zinc-blende InSb [F-43m, No. 216] / r²SCAN / polycrystalline elastic modulus E: 57.3 GPa / isotropic Poisson's ratio: 0.276 / elastic stiffness coefficient c11: 62.7 GPa / elastic stiffness coefficient c12: 32.8 GPa / elastic stiffness coefficient c13: 32.8 GPa / elastic stiffness coefficient c33: 62.7 GPa [measured: Young's modulus 61.9 GPa (zincblende, isotropic polycrystal average), Poisson's ratio 0.298 (isotropic average of measured elastic constants), C11 66.7 GPa (cubic, single crystal), C12 36.7 GPa (single crystal, 298 K, adiabatic)]
antifluorite Be2B [Fm-3m] / r²SCAN / polycrystalline elastic modulus E: 282 GPa / isotropic Poisson's ratio: 0.180 / elastic stiffness coefficient c11: 270 GPa / elastic stiffness coefficient c12: 85.6 GPa / elastic stiffness coefficient c13: 85.6 GPa / elastic stiffness coefficient c33: 270 GPa